Simulation summary

Within PET-OMAD-S+D3(BJ) (machine-learned potential), YInN2 in No. 141 is found to have a formation energy of -0.97 eV/atom.
Li3UO4 in No. 139 was studied in DFT-PBEsol, where its lattice constant a equals 4.442 Å, its lattice constant c equals 8.377 Å, its density equals 6.486 g/cm³, its mean distance to the nearest neighbour equals 2.071 Å, its shortest distance from O to its first shell of neighbours equals 2.002 Å and its longest distance from O to its first shell of neighbours equals 2.223 Å.
Within DFT-r2SCAN, Ta4Nb2C3 in P3m1 is found to have a resistivity from phonons at 300 K (in the basal plane) of 18.43 μΩ cm, a resistivity from phonons at 300 K (along c) of 15.71 μΩ cm, an electron-phonon coupling constant λ of 0.203 and an electrons' mean free path at 300 K of 15.61 nm.
ScAuZn2 in Fm-3m was studied in DFT-PBEsol, where its formation energy equals -0.49 eV/atom.
SrAg2GeS3Se in P1 was studied in PET-OMat-S+D3(BJ) (machine-learned potential), where its formation energy equals -0.79 eV/atom.
BeZnS2 in No. 115 ((001) in-plane biaxial strain of -1.5%) was studied in DFT-PBEsol, where its volume equals 16.3 Å³/atom.
BaSbO3 in No. 2 was studied in DFT-HSE06, where its volume equals 15.2 Å³/atom.
LaY2Cu3O6 in No. 12 was studied in DFT-r2SCAN (remark: doubtful), where its hole mass (harmonic mean over directions) equals 2.498 m_e.
Within M11, Al2CS in No. 115 is found to have a theoretical band gap of 5.82 eV.
Within DFT-HSE06, ZnTiPt6 in P4/mmm is found to have a formation energy of -0.79 eV/atom.
ScAs3S6 in No. 160 was studied in HSE06+D3(BJ), where its mean electron effective mass equals 0.25 m_e.
Within DFT (LDA), MgYZn2Pb in No. 119 is found to have a formation energy of -0.28 eV/atom.
Within MACE-MPA-0 (machine-learned potential), Ag2LaCu in No. 216 (remark: doubtful: the cell is unstable against strain in DFT) is found to have an elastic constant C11 of 59.59 GPa, an elastic constant C12 of 55.81 GPa and an elastic constant C44 of -20.40 GPa.
Within MACE-MPA-0 (machine-learned potential), CsBiS2 in R-3m is found to have a lowest optical phonon at the zone centre (negative if imaginary) of 38.19 cm⁻¹.
Within MS-B86bl, wurtzite cadmium(II) selenide (+1.5% [11-20] uniaxial strain) is found to have a volume of 29.7 Å³/atom. In experiments on unstrained CdSe (P63mc), the volume is 28.05 Å³/atom (diffraction).
Within DFT-PBEsol, ordered Cs0.5Rb0.5Br0.75I0.25 in No. 65 is found to have a mean electronic relative permittivity of 2.691 and a long-wavelength refractive index (mean over directions) of 1.641.
ZrPtZn in No. 63 was studied in DFT-HSE06 (remark: without LO-TO splitting), where its highest zone-center phonon frequency equals 219 cm-1.
BeSe in P63/mmc was studied in HSE06+D3(BJ), where its theoretical smallest direct gap equals 3.330 eV. Experiment gives BeSe (zincblende, F-43m) a smallest direct gap of 5.5 eV (direct gap at zone centre).
Ba2O2Te in No. 12 was studied in DFT-r2SCAN, where its lowest optical phonon at the zone centre (negative if imaginary) equals 61.09 cm⁻¹.
TaZn2 in No. 139 was studied in rVV10, where its density of states within about 0.2 eV of the Fermi level equals 0.322 states/eV per atom and its mean Fermi velocity equals 6.409 10⁵ m/s.
Within DFT-PBEsol, GaPOSe2S in No. 1 is found to have a volume of 22.3 Å³/atom.
Within DFT-r2SCAN, Ru2AgCu3 in No. 38 is found to have a longest distance from Ru to its first shell of neighbours of 2.876 Å.
Within DD-RSH-CAM, Ba2ZrSnO6 in No. 225 (under 4 GPa pressure) is found to have a theoretical smallest direct gap of 7.502 eV. In experiments on BaZr0.5Sn0.5O3 (alloy, Pm-3m) at ambient pressure, the band gap is 4.2 eV (UV-vis diffuse reflectance at room temperature).
CdLaZnIn2 in No. 107 was studied in SevenNet-0 (machine-learned potential), where its volume equals 24.8 Å³/atom.
CaTiIrIn in No. 216 was studied in DFT-r2SCAN, where its hole mass (harmonic mean over directions) equals 1.023 m_e, its shear modulus (Hill average) equals 33.48 GPa, its Young's modulus (Hill average) equals 92.12 GPa, its elastic constant C11 equals 168.2 GPa and its elastic constant C12 equals 101.3 GPa.
Within r2SCAN+rVV10, BaGa2PbO6 in No. 148 is found to have a formation energy of -2.00 eV/atom.
Lu2Mn3NiSn4 in No. 21 was studied in DFT-PBEsol, where its net magnetic moment equals 0.77 μB/atom.
Within DFT-HSE06, Ba2SrPbSe4 in No. 10 (under biaxial strain of +2.25% in the (001) plane, other dimensions fixed) is found to have a theoretical smallest direct gap of 2.914 eV.
Within PET-OMat-S (machine-learned potential), Ba3La in No. 225 is found to have a formation energy of 0.17 eV/atom.
Within DFT-HSE06, Cu5AuAs2 in No. 139 is found to have a theoretical band gap of 1.55 eV.
ScAg2Si2 in No. 139 was studied in HISS, where its density of states within about 0.2 eV of the Fermi level equals 0.183 states/eV per atom.
Within rSCAN, ScGaAlN3 in P3m1 is found to have a theoretical band gap of 1.72 eV.